Compound & Symmetry & System & Functional & Remark & Result & experiment \\
\hline
indium(II) sulfide & - & 2D sheet, +2.4% uniaxial strain along a shortest lattice vector & hybrid DFT (HSE06) & - & E$_{vac}$ − E$_{CBM}$ 4.16 eV & - \\
GaAlPSb & Pmm2 & - & MACE-MPA-0 (machine-learned potential) & - & G$_{Hill}$ 33.34 GPa; E$_{VRH}$ 85.56 GPa & - \\
Pb2ZrTiO6 & P4/mmm & - & SevenNet-l3i5 (machine-learned potential) & - & cell volume per atom 13.8 Å3/atom & - \\
intermetallic MnCuAlSn & P4mm & +2.4% biaxial strain in the (001) plane & DFT (PBEsol) & - & magnetization M 0.00 μB/atom & - \\
indium copper oxide InCu$_{7}$O$_{4}$ & C2/m & +1.2% biaxial strain in the (001) plane & optB86b-vdW & - & calculated band gap E$_{g}$ 0.62 eV & - \\
Hg4SeTe2S & Pm & Pm order with 62% unlike pairs & Stillinger-Weber (force field) & - & cell volume per atom 29.9 Å3/atom & - \\
indium aluminum phosphide In$_{4}$AlP$_{5}$ & Imm2 & -2.4% biaxial strain in the (100) plane & rVV10 & - & directionally averaged hole effective mass (harmonic mean) 0.168 m_e & - \\
AsGa$_{3}$InSb$_{3}$ & P3m1 & - & PET-OMAD-S (machine-learned potential) & - & E$_{f}$ -0.11 eV/atom & - \\
Au$_{2}$S$_{4}$SiZn & I-42m & at 4 GPa & HSE06@PBE & - & calculated band gap E$_{g}$ 1.46 eV & - \\
CdCs$_{2}$O$_{6}$SSe & R-3m & R-3m order with 0% unlike pairs & DFT (r2SCAN) & - & E$_{f}$ -1.56 eV/atom & - \\
Mg2GeSiO6 & R3 & +1% biaxial strain in the (0001) plane, other dimensions held & DFT (PBE) & - & effective mass of electrons 0.39 m_e & - \\
Hf2ZrNbO8 & Pmm2 & -2% biaxial strain in the (001) plane & DFT (PBE) & - & cell volume per atom 10.9 Å3/atom & - \\
W4FeNiB4 & C2/m & +3% biaxial strain in the (100) plane & DFT (LDA) & - & calculated band gap E$_{g}$ 0.00 eV & - \\
Mg$_{4}$S$_{2}$SeTe & P3m1 & -4.5% biaxial strain in the (0001) plane, other dimensions held & GW (G0W0@PBE) & - & calculated band gap E$_{g}$ 2.47 eV & - \\
double perovskite NiO$_{6}$RuY$_{2}$ & - & - & PBE+U & - & cell length a 5.294 angstrom; lattice constant b 5.724 angstrom; lattice parameter c 9.271 angstrom; ∠(a, c) of the conventional cell 124.8 deg & - \\
magnesium zirconium tin oxide Mg$_{4}$ZrSnO$_{8}$ & F-43m & - & DFT (PBEsol) & - & G$_{Hill}$ 63.40 GPa; E$_{VRH}$ 166.9 GPa; elastic stiffness c11 202.5 GPa; elastic stiffness c12 125.9 GPa; elastic stiffness c44 88.87 GPa & - \\
rubidium hexafluoroantimonate & R-3 & - & DFT (r2SCAN) & - & mass per unit volume 4.136 g cm⁻³; average nearest-neighbor distance 2.028 angstrom; cell length a 7.616 angstrom; lattice parameter c 7.703 angstrom; mean Sb-site bond distance (CN = 6) 1.896 angstrom & a = 7.67 Å (single crystal, single-crystal X-ray diffraction) \\
ilmenite-type CoMnO$_{3}$ & - & -1.6% biaxial strain in the (0001) plane & MACE-MPA-0 (machine-learned potential) & not the ground state & cell volume per atom 10.2 Å3/atom & - \\
potassium lanthanum niobium oxide KLaNb$_{2}$O$_{6}$ & P4/mmm & - & MACE-MPA-0 (machine-learned potential) & - & G$_{Hill}$ 65.32 GPa; E$_{VRH}$ 174.4 GPa; elastic stiffness c11 311.2 GPa; elastic stiffness c12 99.53 GPa; elastic stiffness c13 106.7 GPa; elastic stiffness c33 338.3 GPa & - \\
lithium niobium sulfide LiNbS$_{3}$ & R-3c & - & MACE-MPA-0 (machine-learned potential) & - & elastic stiffness c11 113.2 GPa; elastic stiffness c12 62.91 GPa; elastic stiffness c13 46.02 GPa; elastic stiffness c33 87.56 GPa; elastic stiffness c44 -21.57 GPa & - \\
sodium tantalum sulfide NaTaS$_{3}$ & R3m & at 2 GPa & mBJ & - & calculated minimum direct energy gap 2.134 eV & - \\
intermetallic TaCoAl$_{2}$ & P4/mmm & - & DFT (PBE) & - & near-Fermi-level density of states (DOS, window half-width ≈ 0.2 eV) 0.675 states/eV per atom; average Fermi velocity 3.810 10⁵ m/s & - \\
scandium indium gallium oxide Sc$_{2}$InGaO$_{6}$ & R3 & +2.4% uniaxial strain along [11-20] & DFT (PBEsol) & doubtful & directionally averaged hole effective mass (harmonic mean) 1.411 m_e & - \\
thallium monofluoride & - & 2D sheet & DFT (r2SCAN) & - & ionization energy 6.11 eV & - \\
N$_{11}$Si$_{6}$Y$_{3}$ & P4bm & - & TPSS & - & directionally averaged hole effective mass (harmonic mean) 1.540 m_e & - \\
Ge$_{3}$Si$_{5}$ & Amm2 & +1% biaxial strain in the (100) plane & DFT (PBEsol) & doubtful: the gap is so narrow that the bands may be inverted & directionally averaged hole effective mass (harmonic mean) 0.150 m_e & - \\
AsGa2AlN4 & P-4m2 & - & DFT (PBEsol) & - & cell volume per atom 12.1 Å3/atom & - \\
Ge$_{2}$HfO$_{8}$Si & P3 & +2.4% biaxial strain in the (0001) plane, other dimensions held & DFT (PBE) & - & average nearest-neighbor distance 1.718 angstrom; min. Ge–1NN distance 1.739 angstrom; longest Ge–X distance (X = first-shell neighbor) 1.774 angstrom & - \\
TaNbN & P4/nmm & -1% biaxial strain in the (110) plane & DFT (PBEsol) & - & out-of-plane strain ε$_{⊥}$ for the (110) orientation 0.713 % & - \\
L10 AgAu & - & +1.5% uniaxial strain along [100] & MACE-MPA-0 (machine-learned potential) & - & lowest optical-branch frequency at the BZ center (negative for an imaginary mode) 88.11 cm-1 & - \\
C$_{8}$NbSi$_{7}$ & P3m1 & - & DFT (PBEsol) & - & calculated band gap E$_{g}$ 0.00 eV & - \\
C$_{2}$Cr$_{4}$SiZn & P-6m2 & +1.6% biaxial strain in the (0001) plane & DFT (r2SCAN) & - & near-Fermi-level density of states (DOS, window half-width ≈ 0.2 eV) 0.604 states/eV per atom & - \\